Simulation summary

## NiGa4N5 (P-4m2), neutral N vacancy defect, under nitrogen-rich conditions
DFT (r2SCAN) results
formation enthalpy: -0.09 eV

## LiTi5Sb3 (P6_3/mcm)
DFT (r2SCAN) results
volume per atom: 17.9 Å^3/atom

## K4IrCuSn9 (P4/nmm)
r2SCAN+rVV10 results
calculated VBM–CBM gap: 0.55 eV

## CsCl-type DyMg, (1 1 0) face
DFT (r2SCAN) results
γ_surf: 1.05 J m-2

## Be2AlSbTe2 (Cmc2_1)
r2SCAN+rVV10 results
ρ: 4.76 g/cm3
energy above the convex hull of competing phases: 50 meV per atom
cohesive energy: 3.56 eV/atom

## purple plague (AuAl2), (1 1 0) face
DFT (r2SCAN) results
work function: 4.63 eV

## CsCuWTe4 (I-4)
an optimally tuned hybrid with spin-orbit coupling results
calculated VBM–CBM gap: 1.16 eV

## Sc3O4F (Pnma), interstitial H
derived from HSE06, and from the study of a defect (r2SCAN, against HSE06's band edges) results
ΔE_f(H⁺) for E_F at the donor level of hydrogen: 1.50 eV

## Ta3AsS6 (P6322)
DFT (r2SCAN) results
calculated VBM–CBM gap: 0.00 eV

## YGeTe (P-3m1)
vdW-DF3-opt2 results
ρ: 5.67 g/cm3
energy above the convex hull of competing phases: 172 meV per atom
density of states at the Fermi energy: 0.21 per eV per atom

## GeO2 (Pbca)
hybrid DFT (HSE06) results
calculated VBM–CBM gap: 4.19 eV
measured: GeO2 (rutile, P42/mnm): band gap 4.6 eV (single crystal, spectroscopic ellipsometry)

## CuAu3Sb4P8F48 (P1)
HSE06+D3 results
calculated VBM–CBM gap: 4.79 eV

## CaGe (P2_1/c), (1 0 0) face
DFT (r2SCAN) results
γ_surf: 0.55 J m-2

## Y6HfTcSi8O28 (P1)
DFT (r2SCAN) results
volume per atom: 12.8 Å^3/atom

## Co4Al3Si (P4/mmm)
DFT (r2SCAN) results
ρ: 6.45 g/cm3
energy above the convex hull of competing phases: 13 meV per atom
cohesive energy: 4.81 eV/atom
density of states at the Fermi energy: 0.29 per eV per atom

## TiGe2O6 (Pbcn), interstitial F
the study of a defect (r2SCAN, against HSE06's band edges) results
defect formation energy at mid-gap under the most favorable growth conditions: 4.28 eV
E_f(F_i) at E_F = E_VBM + E_g/2 with μ_F at its elemental value: 1.59 eV

## perovskite LaWN3
hybrid DFT (HSE06) results
calculated VBM–CBM gap: 1.98 eV
measured: band gap 1.2 eV (powder)

## Be27PoS26 (P3m1)
DFT (r2SCAN) results
magnetization M: 0.00 Bohr magnetons per atom

## ScAl3C3 (Pnma)
r2SCAN+rVV10 results
K_0: 178 GPa

## CsGaSb4Si2S12 (P-42c)
DFT (r2SCAN) results
volume per atom: 26.5 Å^3/atom

## Ti3Re2AgCd (Cmmm)
revTPSS results
volume per atom: 15.9 Å^3/atom

## Sc7As3Se (P4/nmm)
DFT (r2SCAN) results
remark: the magnetic order is undecided
magnetization M: 0.10 Bohr magnetons per atom

## ordered Mg0.5Zn0.5O (P4/nmm)
r2SCAN, without spin-orbit coupling, over all directions results
electron effective mass: 0.31 m0

## Mo16Ru19Ir18Zn27 (P-4m2)
DFT (r2SCAN) results
volume per atom: 14.1 Å^3/atom